Simulation summary

At the HSE06 level, the L12 Pd3Ti(311) surface (7.0 Å slab) (remark: doubtful: it includes the strain energy of another functional's geometry) shows a surface energy of 1.91 J/m2.
According to PBEsol, Hf2PdPt3 [P4mm, #99] has a bulk modulus of 205 GPa.
At the PBEsol level, the Sb2SrZn(100) surface [I4/mmm, #139] (4.4 Å slab) shows an ionization potential of 4.23 eV.
At the r2SCAN+D3(BJ) level, ClPd3Pt3S11 [P1, #1] (large pair separation) shows an interaction energy of the pair (negative for attraction) of 0.033 eV.
At the PBEsol level, the Al2SrTe4(100) surface [I422, #97] (16.4 Å slab) shows an ionization potential of 5.45 eV.
According to HISS, the As2Ga2In3Sb3(100) surface [I-4m2, #119] (8.7 Å slab) (remark: doubtful: it includes the strain energy of another functional's geometry) has a surface energy of 0.52 J/m2.
According to r2SCAN, CuFePdPt [I-4m2, #119] has a density of states within about 0.4 eV of the Fermi level of 0.403 states/eV per atom, a spin polarisation near the Fermi level of -39.59 % and a largest spin moment on one atom of 3.467 μB.
According to r2SCAN, strontium replacing yttrium (SrY) (15-fold site) in Mn5Si3-type Si3Y5 (on 1 of 20 sublattice sites) has a density of states within about 0.4 eV of the Fermi level of 0.570 states/eV per atom.
According to LDA, chlorine replacing selenium (ClSe) (site 1 of 2) in a sheet of Pt3S2Se4 (on 1 of 12 sublattice sites) (remark: doubtful) has a work function of 5.15 eV.
According to PBEsol, platinum replacing copper (PtCu) in AuCuGa2O4 [P-6m2, #187] (on 1 of 4 sublattice sites) (remark: doubtful: the moment doesn't fit the electron count, so bands are partly filled on this k-mesh) has a theoretical widest gap near the Fermi level of 0.395 eV and a theoretical gap between filled and empty levels of 0.000 eV.
According to HSE06, BaCaPdO3 [C2/c] has a theoretical band gap of 1.88 eV.
At the HSE06 level, the (100) surface of Pb3Sn2SeTe4 [Imm2] (8.9 Å film) shows a theoretical smallest direct gap of 0.956 eV.
At the vdW-DF3-opt1 level, the (110) surface of LaYAl2 [P4/mmm] (15.5 Å film) shows a density of states within about 0.2 eV of the Fermi level of 0.556 states/eV per atom.
According to HISS, SSb2SeTe [C2/m, #12] has a theoretical band gap of 0.22 eV.
According to PBEsol, MnSbTi [P4/nmm, #129] has a volume of 16.7 Å³/atom.
According to r2SCAN+SOC, the Al2HfIr(010) surface [Cmcm, #63] (19.1 Å slab) has a work function of 3.61 eV.
At the HSE06 level, a neutral vacancy on the tungsten sublattice (VW) in NNi2W3 [P4132, #213] (calculated in a cell of 24 atoms) shows a density of states within about 0.4 eV of the Fermi level of 0.481 states/eV per atom.
At the r2SCAN+SOC level, the MgPb4Se5(100) surface [C2/m, #12] (6.1 Å slab) (remark: doubtful: it includes the strain energy of another functional's geometry) shows a surface energy of 0.34 J/m2.
At the MACE-MPA-0 (machine-learned potential) level, silicon replacing gallium (SiGa) (next to 2 As and 2 Sb) in AsGa4Sb3 [P-4m2, #115] (on 1 of 16 sublattice sites) shows a substitution energy of 0.93 eV.
According to PBEsol, a neutral aluminum-on-arsenic antisite (AlAs) (site 5 of 7) in AlAs7Ga3In3 [P1, #1] (calculated in a cell of 28 atoms) has a theoretical gap between filled and empty levels of 0.000 eV.
At the HSE03 level, a neutral vacancy on the ruthenium sublattice (VRu) in Ga3RuSr2 [P63/mmc, #194] (calculated in a cell of 36 atoms) shows a density of states within about 0.4 eV of the Fermi level of 0.534 states/eV per atom.
According to HSE06, GeHf2O8Zr [I-42m, #121] has a theoretical widest gap near the Fermi level of 6.032 eV and a theoretical gap between filled and empty levels of 6.032 eV.
According to r2SCAN+rVV10, the AgO2Pt(110) surface [C2/m, #12] (8.8 Å slab) has a work function of 5.72 eV.
Experiment gives undoped LuO4P (I41/amd) an optical gap of 8.6 eV (host exciton creation energy). According to DD-RSH-CAM, a neutral vacancy on the oxygen sublattice (VO) in scheelite-type LuO4P (calculated in a cell of 24 atoms) has a theoretical widest gap near the Fermi level of 6.980 eV and a theoretical gap between filled and empty levels of 6.980 eV.
At the SevenNet-l3i5 (machine-learned potential) level, As10BaGe7P2 [P-1, #2] shows a volume of 25.0 Å³/atom.
According to r2SCAN, a neutral iridium-on-yttrium antisite (IrY) in IrYZn4 [F-43m, #216] (24-atom cell, μi = μi(pure element)) (remark: doubtful) has a formation energy of 3.78 eV.
According to LDA, AsCu3S4 [P-43m, #215] has a density of states within about 0.4 eV of the Fermi level of 0.388 states/eV per atom.
At the r2SCAN level, a neutral vacancy on the nitrogen sublattice (VN) (site 1 of 6) in GaIn2N6Sc3 [Amm2, #38] (24-atom cell, μi = μi(pure element)) shows a formation energy of 2.74 eV.
According to PBEsol, WPd6In [P4/mmm] has a density of states within about 0.4 eV of the Fermi level of 0.636 states/eV per atom.
According to HSE06, a neutral vacancy on the scandium sublattice (VSc) (site 1 of 3) in LaO6Sc3 [R3, #146] (calculated in a cell of 40 atoms) has a theoretical widest gap near the Fermi level of 3.637 eV, a theoretical gap between filled and empty levels of 2.020 eV, a net spin moment of the cell of 3 μB and a largest spin moment on one atom of 0.655 μB.
According to HSE06, selenium replacing sulfur (SeS) in AgPd2S3 [P-3m1, #164] (on 1 of 18 sublattice sites) (remark: doubtful: it includes the strain energy of another functional's geometry) has a substitution energy of -0.06 eV.
According to PBEsol, the BiKSeTe(11-20) surface [R3m, #160] (10.9 Å slab) has a surface energy of 0.42 J/m2.